DFT results

Task: estimate the DFT (PBEsol) result for TiSi [Cmmm].
Answer: atomic volume 14 Å^3/atom

Task: estimate the SevenNet-l3i5 (machine-learned potential) result for KMgSb [P4/nmm].
Answer: atomic volume 33 Å^3/atom
Measurements on KMgSb (P4/nmm) find a volume of 31.65 Å³/atom (diffraction).

Q: What does DFT (PBE) give for a film, in (001) orientation, of TiSi₂ (thickness of about 9 Å, with substitution of the outermost Ti by Hf)?
A: The WF is 3.6 eV.

Q: What does DFT-LDA give for CdMgMoWO8 [P2]?
A: The mixing enthalpy with respect to P2 CdMgW₂O₈ and P2 CdMgMo₂O₈ is 1.619 meV atom⁻¹.